We ran r²SCAN+rVV10 on rhombohedral Zr2MgTbNaB5 (R-3m, no. 166) and found that its enthalpy of formation is -0.73 eV per atom.
When Mg2ScAl5Te5S6 (R-3m) is calculated with HSE06+D3, the enthalpy of formation is -1.11 eV per atom.
We ran r²SCAN on HfTi2Si6 (Cmcm) and found that its enthalpy of formation is -0.54 eV per atom.
We ran HSE on delafossite InCuO2 and found that its enthalpy of formation is -1.22 eV per atom.
When triclinic ordered Hf0.875Zr0.125O2 (P-1, no. 2) is calculated with r²SCAN, the enthalpy of formation is -3.79 eV per atom.
We ran r²SCAN+rVV10 on tetragonal SnPbPt2Th2 (P-4m2, no. 115) and found that its enthalpy of formation is -1.08 eV per atom.
When hexagonal Sn3Ta6C4 (P-6m2, no. 187) is calculated with r²SCAN, the enthalpy of formation is -0.41 eV per atom.
We ran r²SCAN on Ca4SnAs4 (P212121) and found that its enthalpy of formation is -1.13 eV per atom.
We ran r²SCAN on Sc5ZrC4 (C2/m) and found that its enthalpy of formation is -0.67 eV per atom.
When InAl3As4 (Pmn21) is calculated with r²SCAN, the enthalpy of formation is -0.56 eV per atom.
We ran r²SCAN on monoclinic YNa3I2Br4 (P21/c, no. 14) and found that its enthalpy of formation is -1.80 eV per atom.
When cubic Mo3SeF24 (Fm-3m, no. 225) is calculated with optB86b-vdW, the enthalpy of formation is -2.34 eV per atom.
When cubic CuGe2 (Fm-3m, no. 225) is calculated with r²SCAN, the enthalpy of formation is 0.20 eV per atom.
When trigonal Al12Zr2HfC12 (P3m1, no. 156) is calculated with r²SCAN, the enthalpy of formation is -0.34 eV per atom.
We ran r²SCAN on monoclinic V2KO5 (C2/m, no. 12) and found that its enthalpy of formation is -2.57 eV per atom.
When MgMoN2 (P-6m2) is calculated with r²SCAN, the enthalpy of formation is -1.02 eV per atom.
When orthorhombic SiP (Cmc21, no. 36) is calculated with r²SCAN+rVV10, the enthalpy of formation is -0.17 eV per atom. Measurements on it find a formation enthalpy of -15 kcal/mol, or -0.325 eV/atom.
When titanite-type CaSi2O5 (C2/c, no. 15) is calculated with r²SCAN, the enthalpy of formation is -3.12 eV per atom. Measurements on CaSi2O5 (P-1) find a formation enthalpy of -2483 kJ/mol (by high-temperature oxide melt calorimetry).
When rhombohedral ZrHfSc3CN4 (R3m, no. 160) is calculated with r²SCAN, the enthalpy of formation is -1.94 eV per atom.
When orthorhombic Mn2Cu3Sr3O4S3 (Pmm2, no. 25) is calculated with r²SCAN, the enthalpy of formation is -1.78 eV per atom.
When tetragonal Zn5O10P2 (I-42d, no. 122) is calculated with r²SCAN+rVV10, the enthalpy of formation is -1.99 eV per atom.
We ran r²SCAN on MgFe2Ir4Be (I41/amd) and found that its enthalpy of formation is -0.33 eV per atom.
We ran r²SCAN+rVV10 on monoclinic AlCa3LiAs2S2 (P21/c, no. 14) and found that its enthalpy of formation is -1.69 eV per atom.
We ran r²SCAN on monoclinic NiTiScSi2 (C2/m, no. 12) and found that its enthalpy of formation is -0.82 eV per atom.